First-principles data

compound  symmetry  case  functional  remark  calculated E_gap [eV]  lab value
K2TaNbO6  Fm-3m, No. 225  -  GW (G₀W₀@PBE)  -  2.93  KTa0.5Nb0.5O3 (alloy): band gap = 3.6 eV
alpha-quartz GeO2  P3221  -  GGA-PBEsol  -  3.37  band gap = 6.6 eV (hexagonal, quartz type)
SnGe2SiO8  Pm, No. 6  -  HSE  -  3.69  -
ordered AlP0.5As0.5  R3m, No. 160  -  GGA-PBE  -  1.37  -
HfSn2S2Se4  Cm, No. 8  -  AM05  -  0.27  -
Ruddlesden-Popper Ba2ZrO4(001) slab  -  13.4 Å film  vdW-DF-cx  -  2.91  -
NaNCO  R3m  (11-20) surface, 3.5 Å film  LDA  -  4.95  -
YZnAsO  P4/nmm, No. 129  -  HSE06@PBE  -  1.90  band gap = 1.9 eV (optical)
Mg3ZnGe4O12  C2  -  HSE06@PBE  -  4.28  -
anti-ThCr2Si2-type La2BiO2(100) slab  -  8.2 Å film  RPBE+D3  -  0.00  -
wurtzite CuCl  P63mc  (11-20) surface, 3.7 Å film  PBE+D3(BJ)  -  1.67  bulk CuCl (F-43m): band gap = 3.4 eV
WMoTe3S  P3m1, No. 156  -  rVV10  -  0.34  -
Nb2WVO8(010) slab  Cmm2, No. 35  10.2 Å film  HSE  not the ground state  0.00  -
CdHgSTe(11-20) slab  R3m, No. 160  8.9 Å film  GGA-PBE  -  0.98  -
monoclinic BiSbO4  C2/c  -  HSE03  -  3.70  -
BiSbSe2Te  R-3m, No. 166  2D sheet, 2 layers  HSE06@PBE  -  0.82  bulk BiSbSe2Te (phase not stated): band gap = 0.3 eV (single crystal, approximate, bulk gap of topological insulator)